Calculated properties

When LuCuSi (space group P-6m2) is calculated with r²SCAN, the line resistivity at 8 nm linewidth and 300 K (square cross-section, r2SCAN) is 29.2 uOhm cm.

When LuZrGe (space group I4/mmm) is calculated with PBEsol with the coupling to phonons, the Sommerfeld coefficient is 10.59 mJ/(mol K²).

We ran r2SCAN+rVV10 on Sn2Sb2Se5 (space group C2/m) and found that its magnetic moment per atom is 0.00 Bohr magnetons per atom.

We ran r2SCAN+rVV10 on Ge2ON2 (space group Cmc21) and found that its atomic volume is 13.6 Å^3/atom. When it is measured, the volume is 13.68 Å³/atom (diffraction).

When IrSi3As3 (space group Cm) is calculated with r2SCAN+rVV10, the low-frequency dielectric constant is 17.3.

We ran HSE on Lu(H2PO2)3 (space group C2/m) and found that its calculated energy gap is 6.73 eV.

We ran r²SCAN on Be2(BO3)(ClO2) (space group C2) and found that its ε_∞ is 2.61.

When ScNiAsH (space group P3m1) is calculated with GGA-PBE, the ρ is 5.95 g/cm³, the energy above the lowest-energy combination of other phases is -5 meV/atom, the E_coh per atom is 4.30 eV per atom and the Fermi-level density of states is 0.25 per eV per atom.

We ran r2SCAN+rVV10 on LaZnAsTe (space group R3m) and found that its atomic volume is 29.4 Å^3/atom.

We ran r²SCAN on YSeBr (space group Pmmn) and found that its ε_∞ is 4.65.

When Y4GeS3 (space group R-3m) is calculated with PBEsol with the coupling to phonons, the Sommerfeld coefficient is 7.20 mJ/(mol K²).

When Hg(IO3)2 (space group P21) is calculated with r²SCAN, the magnetic moment per atom is 0.00 Bohr magnetons per atom.

We ran r²SCAN on ThRhSi (space group P-6m2) and found that its ρ is 9.80 g/cm³, its energy above the lowest-energy combination of other phases is 54 meV/atom, its E_coh per atom is 6.36 eV per atom and its Fermi-level density of states is 0.91 per eV per atom.

We ran r²SCAN on NaBiO3 (space group Cmcm) and found that its formation energy per atom is -1.23 eV per atom.

When FeNiPt2 (space group P4/mmm) is calculated with r²SCAN, the maximum local moment m_max is 3.48 μB, the spontaneous magnetization is 1.11 T and the magnitude of the spin polarization at the Fermi level is 52 %.

When PoO(OH)F (space group P212121) is calculated with r2SCAN+rVV10, the ρ is 7.60 g/cm³, the energy above the lowest-energy combination of other phases is 29 meV/atom and the E_coh per atom is 3.72 eV per atom.